Simulation summary

GGA-PBEsol run on MgZnPb₂Bi₄ (P4/mmm, No. 123), 1 + 1 superlattice finished: volume = 28 Å³ per atom
GGA-PBEsol run on ordered Sn₀.₅Ge₀.₅O₂ (I4̄m2, No. 119) finished: E_f = -1.6 eV/atom
r²SCAN-L run on HfV₂P (Cmcm, No. 63) finished: DOS within ~0.4 eV of E_F = 0.559 states/eV per atom
LDA run on LaZrMn₄ (F4̄3m, No. 216), 1 + 1 superlattice finished: DOS within ~0.4 eV of E_F = 1.454 states/eV per atom, spin polarization near the Fermi level = 14.61 %, highest spin magnetic moment among all atomic sites = 1.072 Bohr magnetons
r²SCAN run on Sc₄RuCo (I422, No. 97) finished: E_f = -0.3 eV/atom
HSE06+D3 run on Po3Bi2, sheet finished: calculated lowest direct band-gap energy E_dir = 1.048 eV
GGA-PBEsol run on SrMg2CuIn (I4mm) finished: E_f = -0.2 eV/atom
HSE run on wurtzite indium(III) arsenide finished: volume = 28 Å³ per atom [expt.: InAs (F-43m): volume = 27.79 Å³/atom (diffraction)]
GGA-PBEsol run on CuPdAu2Ni2Sn4 (P3m1), 1 + 1 superlattice finished: calculated band gap E_g = 0.0 eV
r²SCAN run on CeZrS₄ (P4/mmm, No. 123), 1 + 1 superlattice finished: crystallographic density D_x = 4.547 g/cm3, average nearest-neighbour interatomic distance = 2.742 Å, cell length a = 4.513 Å, c-axis length = 6.446 Å, mean bond length at the Ce site for 8-fold coordination = 2.822 Å, mean bond length at the Zr site for 8-fold coordination = 2.725 Å
GGA-PBEsol run on Sr₄SbBiO (I4mm, No. 107) (remark: doubtful: two programs disagree under PBEsol) finished: E_f = -1.6 eV/atom
GGA-PBEsol run on Au₂In₃ (P3̄m1, No. 164) finished: E_f = -0.2 eV/atom
GGA-PBEsol run on Mo₃MnIn₂C₂ (P3m1, No. 156) finished: E_f = -0.1 eV/atom
GGA-PBEsol run on LaCePt₈ (P4/nmm, No. 129), 2 + 2 superlattice finished: bulk elastic modulus = 177 GPa
r²SCAN run on Ga₄P₂SbAs (Pm, No. 6), 2 + 2 superlattice finished: harmonic mean of the directional hole effective masses = 0.192 mₑ
r²SCAN run on Ba₂SrMgSe₂S₂ (Pm, No. 6), 1 + 1 superlattice finished: volume = 29 Å³ per atom